Simulation summary

1. ScGaAl (Pmma): r2SCAN+SOC formation energy -0.57 eV per atom
2. Cs2Ca2AsBi (P4mm): SCAN (remark: doubtful: it includes the strain energy of another functional's geometry) formation energy -0.91 eV per atom
3. CuGePO (R3m): r2SCAN formation energy -0.49 eV per atom
4. CdSr2O3 (P-3m1): RPA@r2SCAN formation energy -2.43 eV per atom
5. CsLi2ScBr6 (R-3): r2SCAN formation energy -2.02 eV per atom
6. Zn2Cd2SeTe3 (R3m): r2SCAN formation energy -0.60 eV per atom
7. BiHgNa2 (Cmcm): optB86b-vdW (remark: doubtful: it includes the strain energy of another functional's geometry) formation energy -0.25 eV per atom
8. RhRu (P-6m2): PET-OMat-S (machine-learned potential) formation energy 0.03 eV per atom
9. BeMgSi2P4 (I-4): PET-OMAD-S (machine-learned potential) formation energy -0.35 eV per atom
10. Au2RuTi (P4/mmm): MACE-MPA-0 (machine-learned potential) formation energy -0.22 eV per atom
11. Mg3La3Sc3CdIn2 (Imm2): r2SCAN formation energy -0.31 eV per atom
12. L12 InNi3: RPA@PBEsol (remark: doubtful: it includes the strain energy of another functional's geometry) formation energy -0.07 eV per atom [observed: InNi3 (P63/mmc): formation enthalpy = -0.1216 eV/atom (298.15 K, experimental value quoted from Schmid)]
13. Sr2CuO2F2 (I4/mmm): r2SCAN formation energy -2.87 eV per atom
14. TaMo2 (Cmmm): AM05 (remark: doubtful: it includes the strain energy of another functional's geometry) formation energy -0.15 eV per atom
15. SnGeSi2O8 (Immm): HSE06 formation energy -2.16 eV per atom
16. Al4Ca2Se3S5 (P1): LDA (remark: doubtful: it includes the strain energy of another functional's geometry) formation energy -1.40 eV per atom
17. ScLuB2O6 (R-3): r2SCAN formation energy -3.31 eV per atom
18. Zn6ScMg2 (P6/mmm): SevenNet-l3i5 (machine-learned potential) formation energy -0.20 eV per atom
19. Ca4N2HI (R-3m): r2SCAN+SOC formation energy -1.17 eV per atom
20. MgKTeI (P3m1): PET-OMAD-S (machine-learned potential) formation energy -1.14 eV per atom
21. Mo3NbSe2Te6 (P3m1): BEEF-vdW formation energy -0.37 eV per atom
22. MgSn2O3 (Pmm2): PBEsol formation energy -1.54 eV per atom
23. NiPtGeSi (Pmn21): OFR2 formation energy -0.48 eV per atom
24. Cu3AsSe4 (P-43m): HSE06 formation energy -0.22 eV per atom [observed: Cu3AsSe4 (I-42m): formation enthalpy = -146.3 kJ/mol, or -0.1895 eV/atom (powder, 298 K, EMF)]
25. Cu2Te2S (C2/m): LDA formation energy 0.01 eV per atom
26. TiTaSi2P2 (P4mm): PBEsol formation energy -0.77 eV per atom
27. BeHg2STe2 (P3m1): r2SCAN+SOC (remark: doubtful: it includes the strain energy of another functional's geometry) formation energy -0.18 eV per atom
28. TiZrSb (P4/nmm): OFR2 (remark: doubtful: it includes the strain energy of another functional's geometry) formation energy -0.69 eV per atom
29. Cu3Ta (Pm-3m): WC formation energy 0.38 eV per atom
30. Mg4STe2Se (Pm): vdW-DF-C09 formation energy -1.09 eV per atom
31. chalcopyrite CuAlS2 (I-42d): SevenNet-0 (machine-learned potential) formation energy -0.83 eV per atom
32. anti-Ruddlesden-Popper Sr4Sb2O: HSE06 formation energy -1.70 eV per atom